Calculated properties

[PBEsol] LiAgCl2 (space group R-3m), -3% uniaxial strain along [0001]: calculated bandgap energy = 2.47 eV
[r2SCAN] orthorhombic Ba2SrHf3O9 (space group Amm2), on the lattice of Ba2SrTi3O9: calculated bandgap energy = 4.27 eV
[GW (G₀W₀@PBE)] rhombohedral MgSiN2 (space group R3m): calculated bandgap energy = 3.13 eV; vs experiment: MgSiN2 (wurtzite-type superstructure, orthorhombic, Pna21): band gap 5.6 eV (powder, X-ray absorption and emission spectroscopy)
[WC] tetragonal ScGaAl2N4 (space group P4mm), -1% uniaxial strain along [100]: calculated bandgap energy = 0.68 eV
[LDA+SOC] trigonal GaAlAs2 (space group P-3m1): calculated bandgap energy = 0.00 eV
[HSEsol] rhombohedral HfZr4O10 (space group R-3m), at 20 GPa: calculated bandgap energy = 5.16 eV
[r2SCAN] AlYIn2O6 (space group P3m1), at 9 GPa: calculated bandgap energy = 2.48 eV
[r2SCAN] rhombohedral Si2CSn (space group R3m), at 2 GPa: calculated bandgap energy = 0.00 eV
[HSE06@PBE] rhombohedral Cd5ZnTe6 (space group R3): calculated bandgap energy = 1.54 eV
[HSE06@PBE] hexagonal MoSeTe (space group P-6m2): calculated bandgap energy = 1.07 eV
[HSE06] tetragonal Ni2SSe (space group P-4m2): calculated bandgap energy = 0.00 eV
[r2SCAN] tetragonal Cs3TaO8 (space group I-42m), on the lattice of Rb3TaO8: calculated bandgap energy = 3.92 eV
[PBE] monoclinic Mg5ZnO6 (space group C2/m), -1% biaxial strain in the (001) plane: calculated bandgap energy = 3.52 eV
[HSE06@PBE] orthorhombic BaAl2ZrO6 (space group Imm2): calculated bandgap energy = 5.25 eV
[LDA] hexagonal LaYBr3Cl3 (space group P-6), +2.25% biaxial strain in the (0001) plane, other dimensions held: calculated bandgap energy = 3.38 eV
[AM05] ZrTiO4 (space group I-4m2), +4.5% biaxial strain in the (001) plane: calculated bandgap energy = 1.94 eV; vs experiment: unstrained ZrTiO4 (alloy, Pbcn): band gap 3.65 eV (diffuse reflectance at room temperature)
[r2SCAN+D3(BJ)-ATM] Ti3IrSi4 (space group Pm): calculated bandgap energy = 0.00 eV
[HSE06@PBE] orthorhombic HfGeO4 (space group Cmmm): calculated bandgap energy = 3.56 eV
[r2SCAN] WSSe, sheet: calculated bandgap energy = 1.75 eV
[PBEsol] orthorhombic FeCo2NiB2 (space group Fmm2), -2% biaxial strain in the (100) plane: calculated bandgap energy = 0.00 eV
[PBE+D3(BJ)] trigonal In2SeS (space group P3m1), P3m1 order with 17% unlike pairs: calculated bandgap energy = 0.49 eV
[HSE06@PBE] cubic BaCaSn2O6 (space group Fm-3m): calculated bandgap energy = 2.49 eV
[BLYP] wolframite-type NiWO4, +2.4% uniaxial strain along [100], other dimensions held: calculated bandgap energy = 0.58 eV; vs experiment: unstrained NiWO4 (monoclinic wolframite, P2/c): band gap 3.0 eV (powder, 300 K, optical absorption)
[HSEsol] rhombohedral Bi3SbTe6 (space group R3m), -3% biaxial strain in the (0001) plane: calculated bandgap energy = 0.33 eV